Calculated properties

chalcopyrite CuGaTe2 [I-42d], -1.5% uniaxial strain along [110]
functional: hybrid DFT (HSE06)
calculated Eg^dir: 1.322 eV
E(ε) − E(0): 1.436 meV atom⁻¹
axial stress under uniaxial loading (tensile positive): -1.115 GPa
lab value: unstrained CuGaTe2 (I-42d): band gap 1.2 eV

AlNH2 [P3m1]
functional: HSE06+D3(BJ)
calculated Eg^dir: 6.417 eV

ScIn₄N₅ [No. 87]
functional: DFT (LDA)
calculated Eg^dir: 1.358 eV

HfGe3O8 [Pm]
functional: hybrid DFT (HSE06)
calculated Eg^dir: 5.216 eV

AlN [F-43m], -0.75% uniaxial strain along [111]
functional: QSGW
calculated Eg^dir: 6.823 eV
lab value: AlN (F-43m): smallest direct gap 5.93 eV (film, spectroscopic ellipsometry)

rhombohedral Se [R-3], at 2 GPa
functional: DD-PBE0
calculated Eg^dir: 1.794 eV
lab value: Se (P3221) at ambient pressure: smallest direct gap 1.95 eV (at an unstated temperature)

Al₂C [No. 194]
functional: r²SCAN+D3(BJ)
remark: doubtful: the gap is so narrow that the bands may be crossed or inverted
calculated Eg^dir: 0.865 eV

Ag2HgCl2Br2 [C2], +1.12% shear strain between [001] and [010]
functional: DD-PBE0
calculated Eg^dir: 3.303 eV